* Ba2SnO4 (barium orthostannate) (Ama2, No. 40): rigid-ion Morse (force field) (remark: doubtful: it relaxed to a cell whose proportions differ from the given one's by over 8%) volume 19.6 Å³ per atom; vs experiment: Ba2SnO4 (I4/mmm): volume 16.17 Å³/atom (diffraction)
* CuAgPbTe3 (P1): DFT-PBEsol volume 31.1 Å³ per atom
* KNa2O4V (I-42m, No. 121): r2SCAN+rVV10 volume 14.6 Å³ per atom
* TiNi3Al4 (I4/mmm): SevenNet-0 (machine-learned potential) volume 13.1 Å³ per atom
* Al3Cu2 (Fmmm, No. 69): HISS volume 14.1 Å³ per atom
* Ta2Ru5Rh (Amm2): SOGGA volume 14.2 Å³ per atom
* MgZrNi (P-62m): r2SCAN+rVV10 volume 17.1 Å³ per atom
* K2Hg2AsSb (P3m1): r2SCAN+D4 volume 31.6 Å³ per atom
* CrCsSe2 (R3m, No. 160): DFT-PBEsol volume 25.2 Å³ per atom
* Mo2Se3Te3W (Cm, No. 8): r2SCAN+D3(BJ) volume 23.1 Å³ per atom
* CoAlO4 (Cmmm): MACE-MPA-0 (machine-learned potential) volume 9.2 Å³ per atom
* Ag2Fe2Rh8AlGa3 (I4/mmm): DFT-PBEsol volume 13.7 Å³ per atom